{"compound": "KLaTi₂O₆", "space_group": "#38", "system": "under uniaxial strain of -2% in the [001] direction", "method": "PBE", "remark": "without LO-TO splitting", "highest Γ-point phonon frequency [cm^-1]": 700}
{"compound": "PtCu", "space_group": "#123", "system": "12 GPa", "method": "MEAM (force field)", "remark": "without LO-TO splitting", "highest Γ-point phonon frequency [cm^-1]": 225}
{"compound": "HfTa₃O₈", "space_group": "#12", "method": "SevenNet-l3i5 (machine-learned potential)", "remark": "without LO-TO splitting", "highest Γ-point phonon frequency [cm^-1]": 600}
{"compound": "Cd₂TeS", "space_group": "#115", "method": "BLYP", "remark": "without LO-TO splitting", "highest Γ-point phonon frequency [cm^-1]": 205}
{"compound": "InAs (indium arsenide)", "space_group": "#194", "method": "PET-OMat-S (machine-learned potential)", "remark": "without LO-TO splitting", "highest Γ-point phonon frequency [cm^-1]": 132, "expt.": "InAs (F-43m): highest zone-centre phonon 221.8 cm⁻¹ (polycrystal, 295 K, micro-Raman)"}
{"compound": "Ga2GeSiO7", "space_group": "Cm", "method": "MACE-MPA-0 (machine-learned potential)", "remark": "without LO-TO splitting", "highest Γ-point phonon frequency [cm^-1]": 1000}
{"compound": "BiSbSeTe2", "space_group": "P21/m", "system": "+0.8% biaxial strain in the (010) plane", "method": "SevenNet-0+D3(BJ) (machine-learned potential)", "remark": "without LO-TO splitting", "highest Γ-point phonon frequency [cm^-1]": 169}
{"compound": "Cd₂ZnTe₃", "space_group": "#44", "method": "r2SCAN", "remark": "without LO-TO splitting", "highest Γ-point phonon frequency [cm^-1]": 171}
{"compound": "ZnTe (zinc telluride)", "space_group": "#186", "method": "PBEsol", "remark": "without LO-TO splitting", "highest Γ-point phonon frequency [cm^-1]": 196, "expt.": "ZnTe (zinc blende, F-43m): highest zone-centre phonon 177 cm⁻¹ (single crystal, 300 K, off-resonance Raman)"}
{"compound": "Au₄Al₅Zn₃", "space_group": "#111", "method": "PET-OMat-S (machine-learned potential)", "remark": "without LO-TO splitting", "highest Γ-point phonon frequency [cm^-1]": 287}
{"compound": "Sn₂CSi", "space_group": "#11", "method": "MACE-MPA-0 (machine-learned potential)", "remark": "without LO-TO splitting", "highest Γ-point phonon frequency [cm^-1]": 590}
{"compound": "RbYTe₂", "space_group": "#194", "method": "MACE-MPA-0 (machine-learned potential)", "remark": "without LO-TO splitting", "highest Γ-point phonon frequency [cm^-1]": 185}
{"compound": "hexagonal rubidium antimonide", "space_group": "#194", "system": "under uniaxial strain of -3% in the [11̄00] direction", "method": "MACE-MPA-0 (machine-learned potential)", "remark": "without LO-TO splitting", "highest Γ-point phonon frequency [cm^-1]": 90}
{"compound": "ScInN₂", "space_group": "#166", "system": "-0.75% (0001) biaxial strain", "method": "AM05", "remark": "without LO-TO splitting", "highest Γ-point phonon frequency [cm^-1]": 584}
{"compound": "CsKAgScCl₆", "space_group": "#129", "method": "PET-MAD-S 1.6 (machine-learned potential)", "remark": "without LO-TO splitting", "highest Γ-point phonon frequency [cm^-1]": 313}
{"compound": "wurtzite CdSe", "space_group": "P63mc", "system": "+1.6% biaxial strain in the (11-20) plane, other dimensions held", "method": "bond-order (force field)", "remark": "without LO-TO splitting", "highest Γ-point phonon frequency [cm^-1]": 218}
{"compound": "Ga₂SeS", "space_group": "#160", "method": "PBE+D3(BJ)", "remark": "without LO-TO splitting", "highest Γ-point phonon frequency [cm^-1]": 332, "expt.": "GaSe0.5S0.5 (alloy, layered hexagonal, P63/mmc): highest zone-centre phonon 340 cm⁻¹ (Raman spectroscopy)"}
{"compound": "Rb2BiNbO6", "space_group": "Fm-3m", "method": "PBEsol", "remark": "without LO-TO splitting", "highest Γ-point phonon frequency [cm^-1]": 756}
{"compound": "half-Heusler HfNiSi", "system": "ε = +2.25% along [001], all other strain components zero", "method": "PET-OMat-S (machine-learned potential)", "remark": "without LO-TO splitting", "highest Γ-point phonon frequency [cm^-1]": 303}
{"compound": "CuAu-ordered Ga2PAs", "space_group": "P-4m2", "system": "-3% biaxial strain in the (001) plane", "method": "PBE+SOC", "remark": "without LO-TO splitting", "highest Γ-point phonon frequency [cm^-1]": 349}
{"compound": "Sc₂InAlO₆", "space_group": "#146", "method": "SevenNet-0 (machine-learned potential)", "remark": "without LO-TO splitting", "highest Γ-point phonon frequency [cm^-1]": 629}
{"compound": "Pb4TeSe3", "space_group": "Pm-3m", "system": "-1.2% uniaxial strain along [111]", "method": "PET-MAD-S 1.6 (machine-learned potential)", "remark": "without LO-TO splitting", "highest Γ-point phonon frequency [cm^-1]": 86}
{"compound": "YPb3", "space_group": "Pm-3m", "method": "PBEsol", "remark": "without LO-TO splitting", "highest Γ-point phonon frequency [cm^-1]": 124}
{"compound": "FePtNi₆", "space_group": "#25", "method": "PET-OMat-S (machine-learned potential)", "remark": "without LO-TO splitting", "highest Γ-point phonon frequency [cm^-1]": 269}